crystal & symmetry & case & experiment & theory & remark & result \\
\hline
Hf$_{0.75}$Zr$_{0.25}$O$_{2}$ in the tetragonal P42/nmc structure with La replacing 12.5% of the cations, charge-balanced by vacancies on 3.12% of the O sites & - & no applied stress, one SQS realization with cell contents Hf$_{21}$Zr$_{7}$La$_{4}$O$_{62}$ & - & DFT-LDA & not checked against measurements; the tetragonal cell is distorted, and is tetragonal only on average; nearer to cubic than to tetragonal & average high-frequency dielectric constant ε$_{∞}$ 5.22 \\
perovskite PbTiO3 & - & (001) film at -2% biaxial strain, space group P4mm & - & r²SCAN+rVV10 & not checked against measurements & fraction of O character at the top of the valence band 0.66; fraction of Pb character at the top of the valence band 0.33; CBM Ti fraction 0.98 \\
wurtzite ZnO & P63mc & interstitial Pd & - & r²SCAN with HSE06 band edges & a lower state may be missing; a further charge may be stable & lowest thermodynamically stable charge state 0.00 e \\
CaCu5-type SrCu$_{5}$ & No. 191 & - & a = 5.261, c = 4.058 Å (diffraction) & r²SCAN & - & a 5.216 Å; c-axis length 3.984 Å \\